Q: What does HSE06 give for Ga4AlBAs6 (P3m1) (+2% biaxial strain in the (11-20) plane)?
A: The lattice parameter a is 3.964 Å, the c lattice constant is 19.66 Å, the density is 4.829 g/cc, the mean nearest-neighbour distance is 2.368 Å, the minimum distance from Ga to its nearest neighbors is 2.433 Å and the longest Ga–neighbour distance in the first coordination sphere is 2.499 Å.

Task: estimate the rVV10 result for C24H16 (P21) (at 2 GPa).
Answer: lattice parameter a 5.960 Å, b 6.773 Å, density 1.532 g/cc, mean nearest-neighbour distance 1.151 Å, minimum distance from H to its nearest neighbors 1.085 Å and longest H–neighbour distance in the first coordination sphere 1.090 Å
When C24H16 (P21) is measured, a = 6.157, b = 7.252, c = 16.757 Å (single crystal, single-crystal X-ray diffraction, on the paper's own axes).

Q: What does r2SCAN+D3(BJ) give for C22H14N2 (P21/c) (at 2 GPa)?
A: The lattice parameter a is 9.002 Å, the c lattice constant is 14.71 Å, the density is 1.627 g/cc, the mean nearest-neighbour distance is 1.155 Å, the minimum distance from C to its nearest neighbors is 1.076 Å and the longest C–neighbour distance in the first coordination sphere is 1.442 Å.

Q: What does r2SCAN give for Ni2N (P42/mnm)?
A: The lattice parameter a is 4.530 Å, the c lattice constant is 2.807 Å, the density is 7.577 g/cc and the mean nearest-neighbour distance is 1.890 Å.

Task: estimate the HSE06 result for NiAs-type MgTe (P63/mmc) (+4.5% biaxial strain in the (0001) plane).
Answer: lattice parameter a 4.385 Å, c lattice constant 6.664 Å, density 4.547 g/cc, mean nearest-neighbour distance 3.030 Å, minimum distance from Te to its nearest neighbors 3.030 Å and longest Te–neighbour distance in the first coordination sphere 3.030 Å
As measured, unstrained MgTe (wurtzite, P63mc) has a density of 3.85 g/cm³.

Task: estimate the r2SCAN result for Co2Ni2Cu3 (Imm2) (-1.5% uniaxial strain along [001]).
Answer: lattice parameter a 2.468 Å, b 3.681 Å, c lattice constant 16.90 Å, density 9.215 g/cc, mean nearest-neighbour distance 2.407 Å and minimum distance from Cu to its nearest neighbors 2.391 Å

Q: What does rev-vdW-DF2 give for Al3B5N6As2 (Pmm2)?
A: The lattice parameter a is 2.822 Å, the b is 6.214 Å, the c lattice constant is 11.80 Å, the density is 2.960 g/cc and the mean nearest-neighbour distance is 1.612 Å.

Q: What does r2SCAN give for ZrGe2O6 (P-31m)?
A: The lattice parameter a is 4.879 Å, the c lattice constant is 4.580 Å, the density is 5.848 g/cc and the mean nearest-neighbour distance is 1.918 Å.